Q: What does HSE06 give for ordered AlP₀.₅Sb₀.₅ (R3m) (-1.5% equibiaxial strain in (101̄0), other strain components zero)?
A: The calculated band gap Eg is 0.99 eV.

Q: What does mBJ give for BaCaZr₂O₆ (P4/mmm)?
A: The calculated band gap Eg is 4.22 eV.

Q: What does PBE+U give for CsMnTiF₇ (Cmcm)?
A: The cell volume per atom is 15.3 Å3/atom.

Experiment gives Zr2AlC (P63/mmc) a = 3.323, c = 14.57 Å (powder XRD) and a density of 5.3 g/cm³ (theoretical density from lattice parameters).
Q: What does r2SCAN give for Zr₂AlC MAX phase?
A: The unit cell dimension a is 3.319 Å, the c is 14.59 Å, the crystal density is 5.285 g/cm3, the average nearest-neighbor distance ⟨dNN⟩ is 2.486 Å, the shortest Zr–neighbor distance in the first coordination shell is 2.296 Å and the distance from Zr to its farthest first-shell neighbor is 2.296 Å.